First-principles data

cubic Be4TcNb (F-43m, cubic), H(i) center
functional: r²SCAN
E_bind (single H interstitial): -0.57 eV
change in cell volume induced by one extra hydrogen atom: 2.6 Å³
M_tot(host cell + one H atom) − M_tot(host cell): 0.00 μB

Ga2Te3 (Cc)
functional: r²SCAN
ε∞ (r2SCAN): 9.94

Cr2Co21B6 (Fm-3m)
functional: r²SCAN
bulk modulus K: 212 GPa

tetragonal Ir2Ti (I4_1/amd, tetragonal)
functional: r²SCAN
square root of the Fermi-surface average of v_F²: 4.46 10⁵ m/s
ωp,a: 5.31 eV
intraband plasma frequency for b-axis polarisation: 5.31 eV
c-axis plasma frequency: 2.82 eV

trigonal Pd2KSe3 (P-3m1, trigonal)
functional: HSE
calculated energy band gap: 1.2 eV

CuBi (Pmma)
functional: r2SCAN+rVV10
shear elastic modulus: 16 GPa
Young's modulus (Y): 43 GPa

δ′-dititanium nitride (I4_1/amd, tetragonal)
functional: r²SCAN
volume per atom: 13 A^3/atom
measured: volume 12.58 Å³/atom (diffraction)

Co16SiO3(CO3)15 (R32)
functional: r2SCAN+U
ρ_calc: 4.21 g/cm^3
formation energy ΔEcp relative to the most competing phases: 26 meV per atom

tetragonal SnPd15La16Sb32 (I-42m, tetragonal)
functional: r2SCAN+rVV10
volume per atom: 26 A^3/atom

wurtzite-derived Mg2PN3
functional: HSE06+D3
net spin moment: 0.0 μ_B/atom

CuSiAsTe (R3m), (10-14) surface
functional: r2SCAN+rVV10
specific surface energy: 0.5 J m⁻²

SnTe (R3m)
functional: HSE
calculated direct gap Eg^dir: 0.34 eV
calculated band-gap energy (incl. SOC): 0.18 eV
measured: SnTe (Fm-3m): band gap 0.18 eV; SnTe (NaCl type, Fm-3m): band gap 0.3 eV

cubic W2Zr (Fd-3m, cubic)
functional: r²SCAN
volume per atom: 18 A^3/atom
measured: volume 18.51 Å³/atom (diffraction)

dhcp lanthanum(10-13) surface
functional: r²SCAN
remark: perhaps lowered by a distortion
specific surface energy: 0.8 J m⁻²

triclinic Pd13B2(1-10) surface (P-1, triclinic)
functional: r²SCAN
specific surface energy: 1.7 J m⁻²

monoclinic Ir3Ru2(20-1) surface (C2/c, monoclinic)
functional: RPBE
non-dissociative N2 adsorption energy with the RPBE functional: -0.35 eV

Sc6S5 (C2/m)
functional: r²SCAN
ρ_calc: 3.48 g/cm^3
formation energy ΔEcp relative to the most competing phases: 4 meV per atom
cohesive energy: 5.47 eV atom⁻¹
density of states at the Fermi level: 0.44 per eV per atom

monoclinic nickel pyrovanadate(010) surface (P2_1/c, monoclinic)
functional: r2SCAN+U
adsorption energy of atomic hydrogen on a surface anion: -0.41 eV

Mn13Fe3 (Amm2), (011) surface
functional: RPBE
remark: relaxed again to an a axis 12% longer than its try's
RPBE adsorption energy of N: -1.46 eV

orthorhombic Cr2VC (Cmcm, orthorhombic)
functional: r²SCAN
ρ_calc: 7.03 g/cm^3
formation energy ΔEcp relative to the most competing phases: 199 meV per atom
cohesive energy: 4.92 eV atom⁻¹
density of states at the Fermi level: 0.72 per eV per atom

monoclinic NbSnO4 (Cm, monoclinic), Hf(Nb) center
functional: r2SCAN, against HSE06's band edges
donor level below the CBM: 0.80 eV
acceptor charge transition level referenced to the VBM: 1.10 eV
deepest defect level measured from the nearest band edge: 0.80 eV

Ba8Pt8Te8SO47 (P1)
functional: r2SCANh
net spin moment: 0.0 μ_B/atom

Fe5Zn3 (Cmmm)
functional: r²SCAN
net spin moment: 1.7 μ_B/atom

orthorhombic ordered SnSe0.5S0.5 (Pmc2_1, orthorhombic)
functional: r2SCAN+rVV10
volume per atom: 26 A^3/atom